With MACE-MPA-0 (machine-learned potential), we obtain for tetragonal Ni<sub>2</sub>GdP<sub>2</sub> (I4/mmm, #139) (+0.8% uniaxial strain parallel to [100]) a strain energy of 0.627 meV atom⁻¹ and a σ (uniaxial, tension positive) of 1.753 GPa.

With LDA, we obtain for trigonal Ti<sub>2</sub>HfSSe<sub>5</sub> (P3m1, #156) (remark: doubtful: it includes the strain energy of another functional's geometry) an enthalpy of formation of -1.2 eV per atom.

With LDA, we obtain for MoNbS4 (Pmmn) a DOS near E<sub>F</sub> (about ±0.4 eV) of 0.528 states/eV per atom.

With r²SCAN+D3(BJ), we obtain for tetragonal CH<sub>4</sub>P<sub>2</sub>O (P-42<sub>1</sub>m, #113) (3 GPa) an a-axis lattice constant of 6.132 Å, a c-axis lattice parameter of 5.064 Å, a D<sub>calc</sub> of 1.639 g/cm3, a mean distance to the closest neighbouring atom of 1.367 Å and an average nearest-neighbor distance at the 2-coordinate P site of 1.401 Å.

Calculations on orthorhombic SnCr<sub>2</sub>Nb<sub>6</sub> (Imm2, #44) ((001) in-plane biaxial strain of +3%, no out-of-plane cell relaxation) with MS2 yield a DOS near E<sub>F</sub> (about ±0.2 eV) of 1.046 states/eV per atom.

With PBEsol, we obtain for rhombohedral GaInN<sub>2</sub> (R3m, #160) (strained +3.6% in shear between [11-20] and [1-100]) (remark: doubtful: the gap is so narrow that the bands may be crossed or inverted) a calculated smallest direct gap of 0.096 eV. In experiments on In0.5Ga0.5N (alloy, wurtzite, P63mc), the band gap is 1.75 eV (film, 295 K, optical absorption).

With AM05, we obtain for rhombohedral Al<sub>3</sub>InBAs<sub>5</sub> (R3m, #160) (strained +1.5% in shear between [11-20] and [1-100]) (remark: doubtful: the k-mesh, or the interpolation on it, may be too coarse) a strain energy of 0.415 meV atom⁻¹ and a shear stress τ of 0.479 GPa.

Calculations on monoclinic CrPdSe<sub>4</sub> (P2/m, #10) (FM spin arrangement) with rev-vdW-DF2 yield an a-axis lattice constant of 5.242 Å, a unit-cell parameter b of 3.669 Å, a c-axis lattice parameter of 6.274 Å, a D<sub>calc</sub> of 6.527 g/cm3, a mean distance to the closest neighbouring atom of 2.493 Å and a β (conventional cell) of 90.18 deg.